hybrid DFT (HSE06) predicts that NbZr3Sb2As2 (P-6m2, #187) (remark: doubtful: it includes the strain energy of another functional's geometry) has a formation energy per atom of -0.97 eV per atom.

DFT-LDA predicts that Mn2C (Pnnm, #58) (90° spiral magnetic order) has a calculated band gap of 0.00 eV.

hybrid DFT (HSE06) predicts that Sn5CdTe6 (C2/m, #12) ((001) plane strained biaxially by +3%, remaining dimensions unchanged) has a calculated band gap of 0.00 eV.

DFT (r2SCAN) gives GaIn3Te2S2 (F222, #22) (remark: doubtful: the gap is so narrow that the bands may be inverted) a hole conductivity effective mass (directional harmonic mean) of 0.336 m_e.

DFT (PBEsol) predicts that NiAs-type NbS (under an applied pressure of 7.5 GPa) has a volume per atom of 14.6 Å³ per atom. Experimentally, NbS (P63/mmc) at ambient pressure has a volume of 15.42 Å³/atom (diffraction).

HISS predicts that Ni4FeCo3 (Cm, #8) has a density of electronic states g(E) within roughly 0.2 eV on either side of the Fermi level of 0.251 states/eV per atom, a DOS spin polarization near EF of -25.73 % and a maximum local spin moment of 3.279 Bohr magnetons.

DFT (r2SCAN) gives ZrPb2O2Se2 (I4/mmm, #139) (uniaxial strain ε = +3% along [110]) a calculated band gap of 1.49 eV.

PET-OMat-S (machine-learned potential) predicts that Cr5PtPdNi3 (Amm2) has an arithmetic mean of the Voigt and Reuss shear moduli of 105.1 GPa, an aggregate Young's modulus Y (VRH) of 271.7 GPa, a Poisson's ratio from the Hill-averaged bulk and shear moduli of 0.292, a longitudinal sound speed in the polycrystalline material of 5.923 km s⁻¹, an isotropic aggregate VS of 3.208 km s⁻¹ and a θD from the mean sound velocity of 465.6 K.

rev-vdW-DF2 predicts that PdZrHfS6 (P1, #1) has a volume per atom of 20.2 Å³ per atom.

PET-MAD-S 1.6 (machine-learned potential) gives AlZn2AgSc4 (C2/m, #12) (chemically ordered, C2/m) a formation energy per atom of -0.42 eV per atom.

MACE-MPA-0 (machine-learned potential) predicts that SnCr2Ag2S6 (C2, #5) has a formation energy per atom of -0.46 eV per atom.

MACE-MPA-0 (machine-learned potential) gives Co2N (P-31m, #162) a relative energy E_rel (reference: Pnnm structure) of 28.25 meV per atom.

SG4 predicts that SnAl2N (P63/mmc, #194) has a density of electronic states g(E) within roughly 0.2 eV on either side of the Fermi level of 0.303 states/eV per atom.

hybrid DFT (HSE06) gives GaNi2Co (P4/mmm, #123) a density of electronic states g(E) within roughly 0.2 eV on either side of the Fermi level of 0.379 states/eV per atom, a DOS spin polarization near EF of -29.33 % and a maximum local spin moment of 1.927 Bohr magnetons.

DFT (PBEsol) gives NiTa4 (I4/m, #87) an elastic stiffness constant C33 of 270.6 GPa, an elastic stiffness constant C44 of 57.69 GPa, a Poisson's ratio from the Hill-averaged bulk and shear moduli of 0.390, a longitudinal sound speed in the polycrystalline material of 4.160 km s⁻¹, an isotropic aggregate VS of 1.767 km s⁻¹ and a θD from the mean sound velocity of 234.2 K.

vdW-DF-cx predicts that Zn2Ti5Hf3 (Amm2, #38) has a density of electronic states g(E) within roughly 0.2 eV on either side of the Fermi level of 1.158 states/eV per atom.

PBE0@PBE predicts that Cd5SeTe4 (I-4, #82) ([110], [001] shear strain component = +4.5%) has a calculated band gap of 1.82 eV. In experiments on unstrained Cd5SeTe4 (alloy, F-43m), the band gap is 1.43 eV (photoluminescence).

DFT (PBEsol) predicts that Rb2CsNbO4 (I-42m) has a bulk modulus B0 of 28 GPa.

TASK predicts that rhombohedral graphite (C) (R-3m) (+2% uniaxial strain along [0001], other dimensions held) has an optical reflectance for 589 nm light of 25.71 %, an index of refraction at 589 nm of 2.415, an optical extinction coefficient at a wavelength of 589 nm of 1.157, an index of refraction at 193 nm of 0.813 and an optical extinction coefficient at a wavelength of 193 nm of 0.883. In experiments on unstrained C (phase not stated), the refractive index is 2.42 (at 589 nm, 4-coordinate polymorph).

optB88-vdW gives C14H8S2 (P21/c) (at 8 GPa) a calculated band gap of 1.95 eV.

PET-OMat-S (machine-learned potential) predicts that InAlAs2 (P3m1) has a formation energy per atom of -0.32 eV per atom.

DFT (PBEsol) gives VHfSi (P4/nmm, #129) a formation energy per atom of -0.77 eV per atom.

DFT (PBEsol) predicts that AuKS2 (Cmcm, #63) has a formation energy per atom of -0.57 eV per atom.

r2SCAN+SOC gives Al3Ni2Co (P4/mmm, #123) (in the CoNi2Ga3 lattice) a density of electronic states g(E) within roughly 0.2 eV on either side of the Fermi level of 0.409 states/eV per atom.

BEEF-vdW predicts that Rb2NbBr6 (Fm-3m) has a density of electronic states g(E) within roughly 0.2 eV on either side of the Fermi level of 1.303 states/eV per atom.

hybrid DFT (HSE06) gives In3ScN4 (Pm-3m, #221) a calculated band gap of 1.12 eV.

DFT (r2SCAN) gives SnGe2SiO8 (Cmmm, #65) (uniaxial strain ε = +0.8% along [010]) an electron effective mass of 0.28 m_e.

rev-vdW-DF2 gives SnTiS2Se2 (Cm, #8) (uniaxial strain ε = -2.4% along [010]) a volume per atom of 23.1 Å³ per atom.

PET-MAD-S 1.6 (machine-learned potential) gives Cu3SbTe4 (C2/m, #12) a bulk modulus B0 of 50 GPa.

v2-sregTM predicts that rutile TaO2 (P42/mnm) (+1.5% uniaxial strain along [100]) has a density of electronic states g(E) within roughly 0.2 eV on either side of the Fermi level of 0.374 states/eV per atom.

hybrid DFT (HSE06) gives Na2Li2TiS2O2 (C2/m) (at 4 GPa) a calculated band gap of 1.01 eV.

PBE0 predicts that SiO2 (I41/amd, #141) (remark: doubtful: it includes the strain energy of another functional's geometry) has a relative energy E_rel (reference: C2/m structure) of 11.14 meV per atom.